* Te2O3F2 (space group P-1): HSE06+BSE electron–hole binding energy of the lowest direct excitonic state 0.595 eV, lowest bright exciton energy 4.251 eV, absorption edge at α = 10 μm⁻¹ 4.085 eV, reflectance R at λ = 589 nm 14.83 %, index of refraction n for 589 nm light 2.252
* Sc2InP (space group R-3m): DFT-PBEsol DOS within ~0.2 eV of EF 0.552 states/eV per atom, Fermi velocity averaged over the Fermi surface 4.331 10⁵ m/s
* HfIrAg (space group Cmcm): DFT-PBEsol DOS within ~0.2 eV of EF 0.412 states/eV per atom, modulus of rigidity (Hill average) 57.57 GPa, modulus of elasticity (Hill average) 156.5 GPa, ν_VRH 0.359, vL (polycrystal) 4.130 km/s, vt (polycrystal) 1.937 km/s
* MnCu2Ga (space group F-43m): r²SCAN-L average volume per atom 13.0 Å³/atom
* SrCaBeP2 (space group Cmc2_1): DFT-HSE06 calculated min. direct gap 1.765 eV
* Co2PtPd (space group Pmmm), in the unit cell of Co2PtCu: PBEsol+SOC DOS within ~0.2 eV of EF 1.026 states/eV per atom, maximum local spin moment 1.730 μ_B, magnitude of the largest atomic orbital magnetic moment 0.083 μ_B
* FeCo4Pt6Cu (space group Pmm2): DFT-PBEsol net magnetic moment μ 1.05 μB per atom
* Mn2FeGaN (space group P4/mmm): TPSS calculated band-gap energy 0.00 eV
* MnFe2Al4 (space group R-3m), pressure: 20 GPa: DFT (LDA) (remark: doubtful) DOS within ~0.4 eV of EF 0.497 states/eV per atom, maximum local spin moment 2.411 μ_B
* Ti3Te (space group Pm-3n), uniaxially strained by -1% along [001]: r²SCAN+SOC DOS within ~0.2 eV of EF 1.424 states/eV per atom, elastic strain energy 0.954 meV/atom, longitudinal stress in uniaxial tension (+) or compression (−) -1.764 GPa
* U2NBiTe2 (space group P-4m2): PBEsol+SOC calculated band-gap energy 0.00 eV
* In2B2NAs3 (space group Amm2), pressure: 6 GPa: HSEsol calculated band-gap energy 0.00 eV
* Nb3Ru6Ti2Al (space group Immm): DFT-r2SCAN formation energy -0.61 eV atom⁻¹
* VMoB2 (space group Amm2): TM calculated band-gap energy 0.00 eV
* rocksalt CdS (space group Fm-3m): DFT-HSE06 average volume per atom 20.3 Å³/atom [measured: CdS (F-43m): volume = 24.81 Å³/atom (diffraction)]
* LaHg2Al (space group Fm-3m): DFT-r2SCAN average volume per atom 24.4 Å³/atom
* SrHg5Bi4 (space group P-3m1): revTPSS DOS within ~0.2 eV of EF 0.386 states/eV per atom
* Ti3S4SeTe (space group P3m1), pressure: 2 GPa: TASK calculated band-gap energy 0.00 eV
* SbPbF7 (space group P-1), at 2 GPa: r²SCAN+rVV10 average electron effective mass 1.08 m_e
* Hf3Zr3CoBi2 (space group P-62m), +0.5% (0001) biaxial strain: DFT-PBEsol average volume per atom 21.2 Å³/atom
* Cu2CoSiTe4 (space group I-42m): WC (remark: not the ground state) calculated band-gap energy 0.00 eV
* Hg3GeO4 (space group P1), +0.75% (100) biaxial strain: DFT (LDA) average electron effective mass 0.61 m_e
* ScCsSe2 (space group R-3m): PET-OMat-S (machine-learned potential) modulus of rigidity (Hill average) 21.85 GPa, modulus of elasticity (Hill average) 54.92 GPa, c11 66.44 GPa, c12 20.16 GPa, c13 21.95 GPa, c33 78.79 GPa
* AuZn2Ge (space group P4/mmm): PET-OMAD-S (machine-learned potential) (remark: without LO-TO splitting) maximum zone-center phonon frequency (no LO-TO splitting) 190 cm-1
* Ga13C2 (space group R-3m): PET-OMat-S (machine-learned potential) formation energy 0.19 eV atom⁻¹
* TiWAlC (space group P-3m1): PET-OMat-S (machine-learned potential) (remark: without LO-TO splitting) maximum zone-center phonon frequency (no LO-TO splitting) 652 cm-1
* Y2NiZn3 (space group Pmm2): MACE-MPA-0 (machine-learned potential) bulk modulus B 61 GPa
* C14H26NiO6 (space group P-1): DFT-r2SCAN net magnetic moment μ 0.04 μB per atom
* ordered Sn0.8Ge0.2Te (space group I4): DFT-HSE06 (remark: doubtful) calculated min. direct gap 0.406 eV
* Fe7InN2 (space group Fm-3m), -0.75% (001) biaxial strain: PBEsol+DMFT largest persistent d-electron local moment in the paramagnet 2.664 μ_B, largest instantaneous d-shell magnetic moment 2.854 μ_B
* fergusonite LuTaO4 (space group C2/c): PET-OMat-S (machine-learned potential) average volume per atom 12.0 Å³/atom [measured: LuTaO4 (P2/c): volume = 11.92 Å³/atom (diffraction)]
* Ga2BN3 (space group Imm2): DFT-PBEsol mh* (harmonic average over directions) 0.486 m_e